First-principles data

## sulvanite-type copper tantalum selenide
HSE06 results
theoretical minimum direct band gap: 3.03 eV

## HfO2 [P42/nmc]
PBEsol results
formation energy: -3.5 eV/atom
lab value: HfO2 (phase not stated): formation enthalpy -273.6 kcal/mol (298.15 K, combustion calorimetry)

## Al3NaP2Se2 [P-4m2, #115]
DD-RSH-CAM with spin-orbit coupling results
theoretical E_g^dir − E_g (DD-RSH-CAM): 0.00 eV

## ordered NaGa0.5Al0.5C [P-4m2, #115]
r²SCAN results
formation energy: 0.3 eV/atom

## Ba2CoWO6 [Fm-3m]
PBEsol results
bandwidth W of the frontier d states: 1.88 eV
largest transfer integral within the frontier d-band manifold: 0.129 eV
energy spread of the frontier d-orbital levels: 0.93 eV

## Cl3CrTl [Cc, #9]
r²SCAN+U results
magnetic moment: 0.0 Bohr magnetons per atom

## CuGe2MnTh [P4_2/mmc, #131]
r²SCAN results
maximum local magnetic moment: 3.48 μ_B
saturation magnetisation μ_0M_s: 0.43 T
absolute DOS spin polarization at E_F: 32 %
energy of the lowest non-ferromagnetic order relative to the ferromagnetic state: 58 meV per magnetic atom

## SrZn2 [I4_1/amd, #141]
two-component LDA results
lifetime of delocalized positrons in the perfect lattice: 226 ps

## LaYO3 [Cm]
HSE06 results
theoretical VBM–CBM gap: 5.1 eV

## antimony sulfoiodide [Pnma, #62]
r²SCAN results
V/N: 35 Å³/atom
lab value: volume 29.49 Å³/atom (diffraction)

## CdCeF6 [P4_2/m, #84]
r²SCAN+rVV10 results
density ρ: 5.64 g/cc
signed distance to the hull of all other phases (positive above): 5 meV per atom
energy of cohesion: 4.82 eV/atom

## C2OsSc [Cmcm, #63]
r²SCAN results
density ρ: 9.02 g/cc
signed distance to the hull of all other phases (positive above): 245 meV per atom
energy of cohesion: 6.98 eV/atom
DOS at the Fermi level: 0.44 per eV per atom

## Cl12H4N2Sb2 [P1, #1]
r²SCAN+D4 results
V/N: 23 Å³/atom

## FeH2O4Sc [Cc, #9]
r²SCAN+U results
formation energy: -2.2 eV/atom

## LuAP [I4_1/a, #88]
HSE06 results
formation energy: -3.4 eV/atom

## Ba3N2O6Zr3 [C2/m, #12]
HSE06 results
theoretical VBM–CBM gap: 3.3 eV

## K3Cu3P2 [R-3m]
HSE06 results
formation energy: -0.4 eV/atom

## Ca2Fe2NaO5 [C2, #5]
r²SCAN+U results
maximum local magnetic moment: 4.00 μ_B
saturation magnetisation μ_0M_s: 0.00 T
energy of the lowest non-ferromagnetic order relative to the ferromagnetic state: -3.9 meV per magnetic atom

## Ca2SrTl [I-4, #82]
PBE results
V/N: 39 Å³/atom

## Li2SiO3 [Cmc21]
DD-r²SCANH results
theoretical VBM–CBM gap: 9.6 eV

## IrRe3 [P6_3/mmc, #194]
PBE results
density ρ: 21.12 g/cc
signed distance to the hull of all other phases (positive above): -122 meV per atom
energy of cohesion: 7.94 eV/atom
DOS at the Fermi level: 0.83 per eV per atom

## Cl6NaTc [R-3, #148]
r²SCAN+rVV10 results
maximum local magnetic moment: 1.52 μ_B
saturation magnetisation μ_0M_s: 0.12 T
absolute DOS spin polarization at E_F: 100 %
energy of the lowest non-ferromagnetic order relative to the ferromagnetic state: 26 meV per magnetic atom

## C15b Laves phase CaMgNi4
r²SCAN results
V/N: 14 Å³/atom

## F5InNi2O [I4_1md, #109]
r²SCAN+U results
V/N: 12 Å³/atom